crystal & space group & case & theory & average volume per atom [Å³/atom] & measured \\
\hline
rhombohedral BaTiO3 & R3m & - & r2SCAN & 13.0 & volume 12.83 Å³/atom (diffraction) \\
Rb2BiNbO6 & Fm-3m & - & rSCAN & 14.2 & - \\
rhombohedral ordered Ti$_{0.5}$Zr$_{0.5}$O$_2$ & R$\bar{3}$m & at 10 gigapascals & r2SCAN & 9.8 & - \\
hexagonal Ag$_2$CO$_3$ & P6$_3$/mmc & - & PET-OMAD-S+D3(BJ) (machine-learned potential) & 12.9 & Ag2CO3 (P21/m): volume 12.57 Å³/atom (diffraction) \\
tetragonal In$_3$PAs$_2$ & I$\bar{4}$m2 & biaxially strained by +3% in the (001) plane & GFN1-xTB (tight binding) & 28.0 & - \\
hexagonal HgO & - & - & LDA & 14.3 & HgO (Imm2): volume 16.13 Å³/atom (diffraction) \\
ThMn12-type Be$_{12}$Ti & - & - & PBE & 8.6 & - \\
2H-GaAs & - & - & RPBE & 25.0 & GaAs (F-43m): volume 22.59 Å³/atom (diffraction) \\
monoclinic ordered W$_{0.25}$Mo$_{0.75}$ & P2/m & uniaxial [100] strain of +3% & rVV10 & 16.4 & - \\
In3Ga4AlN8 & Pm & - & PBE & 13.1 & - \\
rhombohedral LaCuNCl & R3m & at 6 gigapascals & PBEsol & 20.8 & - \\
orthorhombic Rb$_2$Pt$_3$S$_4$ & Fmmm & - & PBEsol & 24.7 & volume 25.59 Å³/atom (diffraction) \\
tetragonal BaTi$_3$O$_6$ & P4/mmm & - & PBEsol & 11.7 & - \\
tetragonal ordered Ge$_{0.5}$Si$_{0.5}$O$_2$ & P$\bar{4}$2$_1$m & - & TPSS & 8.8 & - \\
monoclinic MgCdZn$_2$O$_4$ & Cm & - & MACE-MPA-0 (machine-learned potential) & 13.4 & - \\
hexagonal CrB$_2$ & P6$_3$/mmc & at 8 gigapascals & PBEsol & 7.5 & CrB2 (P6/mmm) at ambient pressure: volume 7.82 Å³/atom (diffraction) \\